Computed values

Q: What does DFT-r2SCAN give for Heusler LuPd₂In?
A: The length of lattice vector a is 6.663 Å.
Experimentally, it has a = 6.635 Å (powder X-ray diffraction).

Q: What does DFT-r2SCAN give for D024 ZrPt₃ in P6₃/mmc?
A: The length of lattice vector a is 5.688 Å and the lattice constant c is 9.300 Å.
In experiments on ZrPt3 (P63/mmc), a = 5.633, c = 9.21 Å (hexagonal, X-ray diffraction).

Task: estimate the r²SCAN+rVV10 result for wurtzite Al0.75Sc0.25N with Y on 16.7% of the cation sites ((0001) film at -2% biaxial strain, one quasi-random Al28Sc12Y8N48 cell) (remark: not checked against measurements).
Answer: unit-cell dimension a 3.284 Å and c 5.188 Å

Task: estimate the RPBE result for TaN in P6̄m2 (WC-type structure).
Answer: length of lattice vector a 2.964 Å and lattice constant c 2.913 Å

Q: What does r²SCAN+rVV10 give for layered hexagonal (held flat) AlN with Ge on 18.8% of the cation sites and compensating vacancies on 6.25% of the cation sites (stress-free, one quasi-random Al36Ge9N48 cell) (remark: not checked against measurements)?
A: The unit-cell dimension a is 3.278 Å and the c is 4.230 Å.

Task: estimate the DFT-PBEsol result for L21 ScCu₂In.
Answer: length of lattice vector a 6.3172 Å
Measurements on it find a = 6.362 Å (diffraction).

Task: estimate the r²SCAN+rVV10 result for wurtzite AlN with 16.7% Sc on the cation sublattice, the Sc atoms occupying only every other basal plane (stress-free, Al40Sc8N48 cell).
Answer: unit-cell dimension a 3.177 Å and c 5.015 Å

Q: What does DFT-PBEsol give for wurtzite-type AlN with lutetium substituted on 33.3% of the cation sites ((0001) film at +2% biaxial strain, one quasi-random Al32Lu16N48 cell) (remark: not checked against measurements)?
A: The unit-cell dimension a is 3.383 Å and the c is 4.973 Å.

Q: What does DFT-PBEsol give for polar orthorhombic (Pca21) HfO2 with Sn on 3.12% of the cation sites (stress-free, one quasi-random Hf31SnO64 cell) (remark: not checked against measurements)?
A: The unit-cell dimension a is 5.231 Å, the cell parameter b is 5.017 Å and the c is 5.044 Å.

Task: estimate the r²SCAN+rVV10 result for the perovskite modification of PrScO₃ (stress-free, space group Pnma, pseudocubic axes a ≤ b ≤ c).
Answer: length of lattice vector a 4.013 Å, unit-cell edge length b 4.029 Å, lattice constant c 4.029 Å and unit-cell volume per formula unit (V/Z) 65.10 Å3

Q: What does DFT-r2SCAN give for La–Ce co-doped polar o-phase HfO₂ (Pca2_1) with La on 6.25% and Ce on 3.12% of cation sites, compensated by vacancies on 1.56% of O sites (stress-free, one quasi-random Hf29La2CeO63 cell) (remark: not checked against measurements)?
A: The unit-cell dimension a is 5.285 Å, the cell parameter b is 5.070 Å and the c is 5.128 Å.

Task: estimate the r²SCAN+rVV10 result for wurtzite-type ZnO with magnesium substituted on 16.7% of the cation sites ((0001) film at -2% biaxial strain, one quasi-random Zn40Mg8O48 cell) (remark: not checked against measurements).
Answer: unit-cell dimension a 3.167 Å and c 5.286 Å